Computed values

Within DFT-PBEsol, ZnInGeAs3 (Cm) (-3% biaxial strain in the (001) plane) is found to have a volume of 23.4 Å³/atom.
Within DFT-PBEsol, GdAsO4 (I41/a) is found to have a volume of 11.9 Å³/atom.
Au₂Mn (I4/mmm) was studied in HISS, where its volume equals 17.3 Å³/atom.
Within DFT (LDA), ordered Zn₀.₅Hg₀.₅S₀.₂₅Se₀.₇₅ (P4̄2₁m) is found to have a volume of 23.9 Å³/atom.
When C16H11N3 (P-1) at ambient pressure is measured, the volume is 9.89 Å³/atom (293 K, diffraction). C16H11N3 (P-1) (at 2 GPa) was studied in HSE06+D3, where its volume equals 8.7 Å³/atom.
Measurements on BiPO4 (P21/m) find a volume of 13.44 Å³/atom (diffraction). Within DFT-HSE06, BiPO4 (I41/amd) is found to have a volume of 13.0 Å³/atom.
ordered Ga₀.₅Al₂.₅BN₄ (P3m1) was studied in DFT-HSE06, where its volume equals 9.4 Å³/atom.
Within DFT-PBEsol, Co₂CuFeLa₄Ge₈ (Cm) is found to have a volume of 18.9 Å³/atom.